Calculated properties

formula  symmetry  case  measured  method  remark  result
Os₂MnBa₄O₁₂  No. 160  -  -  PBE+U  -  volume 14.9 Å³ per atom
ZrHfN₂  No. 187  -  -  LDA  doubtful: it includes the strain energy of another functional's geometry  formation energy -2.37 eV per atom
TiNbO4  I-4m2  -  -  r2SCAN  -  formation energy -3.07 eV per atom
Pt3Cd3ZnSn  Pmm2  -  -  PBEsol  -  density of states within about 0.2 eV of the Fermi level 0.348 states/eV per atom
Al₂Ga₂InN₅  No. 160  -  -  PET-MAD-S 1.6 (machine-learned potential)  -  formation energy -0.88 eV per atom
spinel CdGa2O4  Fd-3m  -0.5% biaxial strain in the (001) plane  -  MACE-MPA-0 (machine-learned potential)  -  energy relative to the unstrained cell 0.231 meV/atom; mean in-plane stress, positive in tension -0.622 GPa
FePt  No. 123  -  -  PBEsol  -  volume 13.2 Å³ per atom
Cr₂LiNaF₈  No. 71  +0.8% biaxial strain in the (100) plane  -  revPBE  doubtful: it includes the strain energy of another functional's geometry  energy relative to the unstrained cell -2.382 meV/atom
Mg₄As₂O₉  No. 147  -  -  r2SCAN  doubtful  hole mass (harmonic mean over directions) 2.445 m_e
GaInSbAs  No. 160  -  -  PET-OMat-S (machine-learned potential)  -  volume 30.0 Å³ per atom
Sb2SeTe2  -  sheet, +1.5% uniaxial strain along a shortest lattice vector, other dimensions held  -  PBE0@PBE  doubtful  electron affinity 3.91 eV
alpha-cesium tin iodide  -  -  -  HSE06  -  calculated smallest direct gap 0.802 eV
Mn₁₇Cr₆Lu₆  No. 225  -  -  PBE  -  lattice constant a 11.90 Å
Ta3Ga2  P4/mbm  -  -  PBEsol  -  density of states within about 0.2 eV of the Fermi level 0.330 states/eV per atom
GaInAl₂Se₆  No. 164  -  -  PBE  -  density of states within about 0.2 eV of the Fermi level 0.420 states/eV per atom
MnNaAs  No. 129  +2.4% biaxial strain in the (110) plane  -  PBEsol  doubtful: the gap is so narrow that the bands may be inverted  electron effective mass 1.87 electron masses
FeAuK₂H₆  No. 123  -  -  PBE  -  volume 12.5 Å³ per atom
CdHgSeTe  No. 25  -3% biaxial strain in the (010) plane  -  HSE06  -  calculated band gap 0.49 eV
silicon disulfide  No. 136  -  SiS2 (I-42d): volume 21.34 Å³/atom (diffraction)  SevenNet-0 (machine-learned potential)  -  volume 18.1 Å³ per atom
cubic perovskite BaRuO3  Pm-3m  -1% uniaxial strain along [111]  unstrained BaRuO3 (R-3m): volume 13.78 Å³/atom (diffraction)  PBEsol  -  volume 12.5 Å³ per atom
Ni₂BaAs₂  No. 12  -  -  MS2  -  density of states within about 0.2 eV of the Fermi level 0.679 states/eV per atom
NiCo₃Si₈  No. 12  +1% biaxial strain in the (001) plane  -  MACE-MPA-0 (machine-learned potential)  -  volume 13.2 Å³ per atom
Cu₃AsP₂Cl₂  No. 42  -  -  PBE  -  density of states within about 0.2 eV of the Fermi level 0.443 states/eV per atom
FeScLa₂O₆  No. 148  -  -  mBJ  -  largest spin moment on one atom 4.127 μB
BiCuCs₂I₆  No. 123  -  -  PET-MAD-S 1.6 (machine-learned potential)  -  elastic constant C44 8.66 GPa
magnesium germanium nitride  No. 156  -  -  SevenNet-l3i5 (machine-learned potential)  without LO-TO splitting  highest zone-center phonon 778 cm⁻¹
t-selenium  -  at 1.5 GPa  Se (P3221) at ambient pressure: smallest direct gap 1.95 eV (at an unstated temperature)  PBE+D3(BJ)  -  calculated smallest direct gap 0.305 eV
Ti₂PbBaO₆  No. 123  +1% biaxial strain in the (110) plane  -  PBEsol  -  calculated band gap 1.77 eV
PtSnS₄  No. 164  +0.75% biaxial strain in the (0001) plane  -  PET-OMAD-S+D3(BJ) (machine-learned potential)  doubtful: it relaxed to a cell whose proportions differ from the given one's by over 8%  volume 18.3 Å³ per atom
h-Al₂Ti  -  +2% uniaxial strain along [010], other dimensions held  -  r2SCAN  -  density of states within about 0.2 eV of the Fermi level 0.411 states/eV per atom; energy relative to the unstrained cell 4.285 meV/atom; uniaxial stress, positive in tension 4.324 GPa
SnCs₂GeBr₆  No. 83  +0.8% biaxial strain in the (100) plane  unstrained SnCs2GeBr6 (alloy, Pm-3m): band gap 1.9 eV (diffuse reflectance)  PBE  -  calculated smallest direct gap 0.292 eV
WHfO₅  No. 107  -  -  PBE  -  calculated band gap 1.53 eV